Calculated properties

Calculations on monoclinic ordered Si<sub>0.5</sub>Ge<sub>0.5</sub> (space group P2<sub>1</sub>/m, no. 11) ((001) biaxial strain, ε = -1%) with GGA-PBEsol yield a d<sub>max</sub> from Si to its first coordination shell of 2.399 angstrom and an ε<sub>zz</sub> (z normal to the (001) plane) of 0.512 %.

Calculations on monoclinic Ta<sub>2</sub>O<sub>5</sub> (space group Cm, no. 8) with BLYP yield an atomic volume of 13.6 A^3/atom. Measurements on Ta2O5 (Pmmm) find a volume of 12.73 Å³/atom (diffraction).

Calculations on cubic Er<sub>2</sub>CoS<sub>4</sub> (space group Fd-3m, no. 227) with GGA-PBE yield an atomic volume of 22.8 A^3/atom.

Calculations on rhombohedral RuIr<sub>3</sub>O<sub>8</sub> (space group R-3, no. 148) ((0001) biaxial strain, ε = -2.4%) with SCAN (remark: doubtful) yield a N(E) within ~0.4 eV of E<sub>F</sub> of 0.568 states/eV per atom.

With PBE+D3(BJ), we obtain for cubic RbPbBr<sub>3</sub> (space group Pm-3m, no. 221) an atomic volume of 40.9 A^3/atom.

With RPBE+SOC, we obtain for gupeiite (Fe<sub>3</sub>Si) a N(E) within ~0.2 eV of E<sub>F</sub> of 0.740 states/eV per atom, an average band velocity magnitude at E<sub>F</sub> of 2.531 10⁵ m/s and a largest on-site spin moment of 2.561 μ_B. Experiment gives it an ordered moment of 2.23 μB (DO3, for Fe, D site, 8 nearest Fe neighbours, neutron diffraction).

Calculations on cubic Li<sub>3</sub>Cd (space group Fm-3m, no. 225) (-1.5% uniaxial deformation along [111]) with DFT-LDA yield a strain energy E<sub>s</sub> of 0.621 meV atom⁻¹ and a tension-positive uniaxial stress of -0.924 GPa.

Calculations on orthorhombic ordered CdS<sub>0.4</sub>Se<sub>0.4</sub>Te<sub>0.2</sub> (space group Imm2, no. 44) with GGA-PBEsol yield an atomic volume of 27.8 A^3/atom.

Calculations on trigonal MgZn<sub>2</sub>O<sub>3</sub> (space group P3m1, no. 156) (33% unlike-species pairs, P3m1 ordering) with MACE-MPA-0 (machine-learned potential) yield an E − E(P3m1 order, 17% unlike pairs) of -1.921 meV atom⁻¹.

Calculations on rhombohedral NbReS<sub>2</sub>Se<sub>2</sub> (space group R3m, no. 160) (+3% biaxial (0001) strain at constant perpendicular cell length) with PBE+D3(BJ) yield an average nearest-neighbour interatomic distance of 2.487 angstrom, a shortest center-to-vertex distance in the S coordination polyhedron of 2.415 angstrom and a d<sub>max</sub> from S to its first coordination shell of 2.476 angstrom.

Calculations on rock-salt MgSe (space group Fm-3m, no. 225) (+1.5% uniaxial deformation along [110]) with HSE06@PBE yield a calculated band gap of 2.51 eV. Experimentally, unstrained MgSe (zinc blende, F-43m) has a band gap of 4.05 eV (300 K).

Calculations on L12 MnNi<sub>3</sub> (space group Pm-3m, no. 221) (+1% biaxial (111) strain at constant perpendicular cell length) with GGA-PBE yield a calculated band gap of 0.00 eV. Experiment gives unstrained MnNi3 (ordered fcc, Pm-3m) a band gap of 0 eV (metallic, no gap).

With PET-OMat-S (machine-learned potential), we obtain for rhombohedral GeSi<sub>13</sub> (space group R3m, no. 160) ((0001) biaxial strain, ε = +2.4%) a strain energy E<sub>s</sub> of 14.62 meV atom⁻¹ and an average in-plane stress (tensile positive) of 4.512 GPa.

With r²SCAN, we obtain for a freestanding sheet of ordered ZrSSe<sub>0.5</sub>Te<sub>0.5</sub> (remark: doubtful: it includes the strain energy of another functional's geometry) a formation energy from the elements of -1.39 eV atom⁻¹.

With PET-OMAD-S+D3(BJ) (machine-learned potential), we obtain for coccinite (HgI<sub>2</sub>) ((001) biaxial strain, ε = +2.4%) an atomic volume of 36.8 A^3/atom. In experiments on unstrained HgI2 (P42/nmc), the volume is 39.46 Å³/atom (diffraction).

With GGA-PBEsol, we obtain for monoclinic Pb<sub>2</sub>O<sub>3</sub> (space group P2<sub>1</sub>/c, no. 14) (+2.4% uniaxial deformation along [100]) a calculated direct gap E<sub>g</sub>,dir of 1.219 eV.

With r2SCAN+D4, we obtain for trigonal ordered In<sub>0.75</sub>Ga<sub>0.25</sub>Se (space group P3m1, no. 156) (remark: doubtful: it includes the strain energy of another functional's geometry) a formation energy from the elements of -0.65 eV atom⁻¹.

Calculations on a sheet of W3S5Se (+0.75% uniaxial strain along a shortest lattice vector) with GGA-PBEsol (remark: doubtful) yield a CBM depth below vacuum of 3.64 eV.

With PBE0@PBE, we obtain for K3NaS2O8 (space group P-3m1) (-1.2% biaxial strain in the (10-10) plane) a calculated band gap of 8.33 eV.

With MACE-MPA-0 (machine-learned potential), we obtain for cubic VNiSi (space group F-43m, no. 216) (remark: without LO-TO splitting) an ω<sub>max</sub>(Γ) of 309 1/cm.

Calculations on willemite-II Si3N4 (space group I-43d) (at 12 GPa) with GFN1-xTB (tight binding) yield a lowest optical phonon frequency at Γ (imaginary shown as negative) of 228.5 1/cm.

Calculations on rhombohedral ScAlO<sub>3</sub> (space group R32, no. 155) (under uniaxial strain of +2.4% in the [0001] direction, other dimensions fixed) with GGA-PBE yield an electron band mass of 1.78 mₑ.

Calculations on InAlN2 (space group P3m1) (+2% biaxial strain in the (0001) plane, other dimensions held) with DFT-LDA (remark: without LO-TO splitting) yield an ω<sub>max</sub>(Γ) of 687 1/cm.

Calculations on orthorhombic Hf<sub>3</sub>SnO<sub>8</sub> (space group Amm2, no. 38) with HSE06@PBE yield a calculated band gap of 4.40 eV.